At the DFT-PBE level, B32 LiIn (fixed LiCd cell) shows an average DOS within approximately ±0.2 eV of the Fermi level of 0.175 states/eV per atom and an average electron speed at the Fermi level of 6.069 10⁵ m/s.
According to DFT-PBEsol, MnCoPd3Ni3 (P-4m2) ((001)-plane biaxial strain: -0.5%) has an average DOS within approximately ±0.2 eV of the Fermi level of 1.083 states/eV per atom, a near-E_F spin polarization of -66.96 %, a largest on-site spin moment of 3.473 μB, a strain-induced change in total energy of 0.510 meV per atom and a mean in-plane normal stress in the tension-positive convention of -1.359 GPa.
According to DFT-HSE06, TiSi3O8 (P3) (fixed GeSi3O8 cell) has a computed minimum direct band gap of 6.315 eV.
At the B3LYP level, HfSi7C8 (P3m1) (on the lattice of GeSi7C8) shows a computed minimum direct band gap of 2.724 eV.
At the HSE06@PBE level, PbSnO2 (P4mm) shows a computed minimum direct band gap of 2.496 eV.
At the DFT-PBEsol level, ordered Mg0.5Zn0.5O (P-4m2) shows an E_f of -2.05 eV/atom.
According to DFT-PBEsol, Au3Ag3Sn2 (Pmm2) has a cell length a of 3.024 Å, a b lattice parameter of 9.382 Å, a c lattice constant of 5.308 Å, a mass density of 12.70 g/cm3, an average nearest-neighbour interatomic distance of 2.875 Å and a shortest Sn nearest-neighbour distance of 2.994 Å.
According to PBE0@PBE, a two-dimensional crystal of BiSbSe3 (+2.4% in-plane biaxial strain) has a computed electronic band gap of 1.37 eV.
According to DFT-r2SCAN, spinel CdIn2O4 (Fd-3m) (remark: doubtful) has a hole effective mass (harmonic mean over directions) of 3.362 m₀.
According to DFT-PBE, cubic WO3 (+2% uniaxial deformation along [001]) has a strain-induced change in total energy of 9.645 meV per atom and a uniaxial stress (tension positive) of 10.90 GPa.
According to DFT-PBE, Mg2TiGeO6 (R3) has a hole effective mass (harmonic mean over directions) of 1.633 m₀.
At the DFT-r2SCAN level, In2GaP3 (Imm2) (+2.25% shear strain between [010] and [001]) shows a strain-induced change in total energy of 1.992 meV per atom and a τ of 1.191 GPa.
According to r²SCAN+rVV10, Ag3In3SnSb (Pm) (+2.4% biaxial strain parallel to (010), zero out-of-plane strain) has an average DOS within approximately ±0.2 eV of the Fermi level of 0.367 states/eV per atom.
At the DFT-PBEsol level, cristobalite-type BPO4 shows a cell length a of 4.385 Å, a c lattice constant of 6.674 Å, a mass density of 2.738 g/cm3, an average nearest-neighbour interatomic distance of 1.478 Å, a shortest B nearest-neighbour distance of 1.466 Å and a first-shell B bond distance (max.) of 1.466 Å. When it is measured, a = 4.338, c = 6.651 Å (tetragonal, ordered low-cristobalite superstructure, 293 K, powder X-ray diffraction with LaB6 standard) and the density is 2.804 g/cm³ (tetragonal, X-ray density, grown by chemical transport).
According to WC, hcp Cr (P63/mmc) has an average DOS within approximately ±0.2 eV of the Fermi level of 1.551 states/eV per atom and an average electron speed at the Fermi level of 3.230 10⁵ m/s.
At the PET-OMat-S (machine-learned potential) level, Hg2ZnSe3 (C2) shows an E_f of -0.30 eV/atom.
According to PBE0@PBE, GeC (P6_3mc) (fixed SiC cell) has a computed minimum direct band gap of 5.569 eV.
According to DFT-PBE, TaW3Ge2Si6 (Cm) (remark: doubtful: it includes the strain energy of another functional's geometry) has an E_f of -0.24 eV/atom.
According to Buckingham (force field), anatase TiO2 (under uniaxial strain of -2.25% in the [001] direction, other dimensions fixed) (remark: without LO-TO splitting) has a highest-frequency Γ mode without LO–TO splitting of 839 cm^-1. When unstrained TiO2 (anatase, I41/amd) is measured, the highest zone-centre phonon is 639 cm⁻¹ (powder, Raman).
At the MACE-MPA-0 (machine-learned potential) level, ScAlO3 (R3c) (at 6 GPa) shows a volume per atom of 9.7 Å³/atom. Measurements on ScAlO3 (Pnma) at ambient pressure find a volume of 9.30 Å³/atom (diffraction).
At the DFT-PBEsol level, Ba2TaRuO6 (P4/mmm) shows an E_f of -2.58 eV/atom.
According to DFT-PBEsol, CrMoRu6 (Pmm2) (fixed CrMoNi6 cell) has an average DOS within approximately ±0.2 eV of the Fermi level of 0.794 states/eV per atom.
At the HSE06@PBE level, 8H-ZnS (P = 2 GPa) shows a computed minimum direct band gap of 3.551 eV. Measurements on ZnS (8H, P63mc) at ambient pressure find a band gap of 3.83 eV.
According to MS2, Sr3HfTiO7 (I4mm) has a hole effective mass (harmonic mean over directions) of 1.394 m₀.
According to SevenNet-0+D3(BJ) (machine-learned potential), θ-Al2O3 (C2/m) (-3% biaxial strain in the (001) plane) has a volume per atom of 9.1 Å³/atom. Experiment gives unstrained Al2O3 (C2/m) a volume of 9.37 Å³/atom (diffraction).
At the DFT-PBEsol level, MoRu2Al (Fm-3m) (at 9 GPa) shows a cell length a of 5.992 Å, a mass density of 10.04 g/cm3, an average nearest-neighbour interatomic distance of 2.595 Å, a shortest Ru nearest-neighbour distance of 2.595 Å, a first-shell Ru bond distance (max.) of 2.595 Å and a volumetric strain of -3.101 %.
According to PBEsol+SOC, hexagonal LaBr3 (P6_3/m) (+2.4% biaxial strain parallel to (0001), zero out-of-plane strain) has a computed minimum direct band gap of 2.910 eV. Experimentally, unstrained LaBr3 (P63/m) has a band gap of 5.9 eV.
At the DFT-PBEsol level, paratellurite (TeO2) ((100)-plane biaxial strain: +1.5%) shows a volume per atom of 14.6 Å³/atom. Experiment gives unstrained TeO2 (P41212) a volume of 14.66 Å³/atom (diffraction).
At the LDA (VWN) level, ordered Zr0.75Ti0.25N (P4/mmm) ((001)-plane biaxial strain: +1.5%) shows a computed electronic band gap of 0.00 eV.
According to DFT-r2SCAN, HfCo2NiSi4 (Pm) has an average DOS within approximately ±0.2 eV of the Fermi level of 0.431 states/eV per atom.
At the mBJ level, AlNbO4 (P-4m2) (P = 4 GPa) (remark: doubtful) shows an average electron effective mass of 0.93 m₀.
At the PBE0@PBE level, Al3As2Sb (P3m1) (+1% biaxial strain parallel to (0001), zero out-of-plane strain) shows a computed minimum direct band gap of 1.651 eV.